First-principles data

When Pt5Ag3 [No. 38] (in the Ag3Au5 lattice) is calculated with r2SCAN+rVV10+SOC, the theoretical energy gap is 0.0 eV.
We ran TASK on Cd3Mg2Se5 [No. 166] (in the Mg2Cd3S5 lattice) and found that its theoretical energy gap is 1.5 eV.
We ran HSE on InLi3Na2O4 [No. 5] and found that its theoretical energy gap is 2.7 eV.
We ran PBEsol+DMFT on WRhO4 [Cmmm] and found that its theoretical energy gap is 0.0 eV.
We ran SCAN on Sr4Sb2O [I4mm] and found that its theoretical energy gap is 1.3 eV.
We ran sX-LDA on Cd2HgTe3 [P3m1] and found that its theoretical energy gap is 0.6 eV.
We ran HSE on SrVP2O8 [C2/m] and found that its theoretical energy gap is 2.9 eV.
When SnCsTe3 [No. 2] is calculated with DFT-LDA, the theoretical energy gap is 0.6 eV.
We ran r²SCAN on PbBiO2F [P21/m] (+0.75% uniaxial strain along [001]) and found that its theoretical energy gap is 2.7 eV.
When BaHfV2O8 [P-3m1] (+2% biaxial strain in the (10-10) plane, other dimensions held) is calculated with HSE, the theoretical energy gap is 4.5 eV.
We ran evGW@r2SCAN on Pb2SSe [No. 115] and found that its theoretical energy gap is 1.3 eV. In experiments on PbS0.5Se0.5 (alloy, Fm-3m), the band gap is 0.33 eV (300 K).
When Zn2SeTe [No. 115] (under uniaxial strain of +0.5% in the [001] direction) is calculated with HSE03, the theoretical energy gap is 1.8 eV. In the lab, unstrained ZnSe0.5Te0.5 (alloy, F-43m) shows a band gap of 2.12 eV.